Calculated properties

With PBEsol, we obtain for TaTi₃N₄ in Pmm2, No. 25 a volume per atom of 9.9 Å^3/atom.

Calculations on BiAl3O6 in R3 with BLYP yield a formation enthalpy of -2.52 eV/atom.

Calculations on Cs₄InNbBr₁₂ in R-3m, No. 166 with PBE yield a volume per atom of 40.3 Å^3/atom.

Calculations on AsSbSe₃ in Pnma, No. 62 with PBE+D3(BJ) yield a volume per atom of 24.9 Å^3/atom.

Calculations on Sn₂Ge₃SiN₈ in Pm, No. 6 (-1% (001) biaxial strain) with PET-MAD-S 1.6 (machine-learned potential) yield an E_strained − E_unstrained of 2.508 meV atom⁻¹ and an average in-plane normal stress (+ tensile, − compressive) of -2.998 GPa.

With PBE+D3(BJ), we obtain for WSeS in P-6m2 (-2.25% uniaxial strain along [11-20], other dimensions held) a calculated minimum direct band gap of 1.693 eV. As measured, WSeS (alloy, P63/mmc) has an optical gap of 1.77 eV (1 layer, micro-photoluminescence peak).

Calculations on matlockite (PbFCl) in P4/nmm, No. 129 with HSE06@PBE yield a calculated bandgap energy of 4.44 eV. When it is measured, the band gap is 5.2 eV (single crystal, reflection spectroscopy).

Calculations on Li2SbNbO6 in R-3 (+1.5% uniaxial strain along [0001], other dimensions held) with MACE-MPA-0 (machine-learned potential) (remark: without LO-TO splitting) yield a highest Γ-point phonon frequency of 788 cm-1.

With r2SCAN, we obtain for calcite-type VBO3 in R-3c (no spin) a density of states within about 0.2 eV of the Fermi energy of 1.396 states/eV per atom.

With PBE, we obtain for CdZnS₂ in P3m1, No. 156 (+1.5% (0001) biaxial strain) a hole effective mass (harmonic mean over directions) of 0.398 m_e, an E_strained − E_unstrained of 3.006 meV atom⁻¹ and an average in-plane normal stress (+ tensile, − compressive) of 1.543 GPa.

Calculations on a sheet of MoWS4 with RPBE yield an electron effective mass m* of 0.39 m_e.

With PBEsol, we obtain for AgHgS in Cmcm, No. 63 (remark: doubtful) a density of states within about 0.4 eV of the Fermi energy of 0.155 states/eV per atom.